| Crystal | Space group | lab value | Theory | Longitudinal velocity of sound [km s⁻¹] | Transverse sound velocity vt [km s⁻¹] | Debye temperature (ΘD) [K] |
|---|---|---|---|---|---|---|
| alpha-Zn₃P₂ | P4₂/nmc | longitudinal speed of sound 5290 m/s (polycrystal, ultrasonic), transverse speed of sound 2501 m/s (polycrystal, ultrasonic), Debye temperature 369 K (tetragonal, 160 K) | LAK | 5.29 | 2.99 | 370 |
| Th3P4-type La₃Te₄ | - | Debye temperature 205 K (calorimetric, low-temperature heat capacity) | rVV10 | 3.48 | 1.78 | 183 |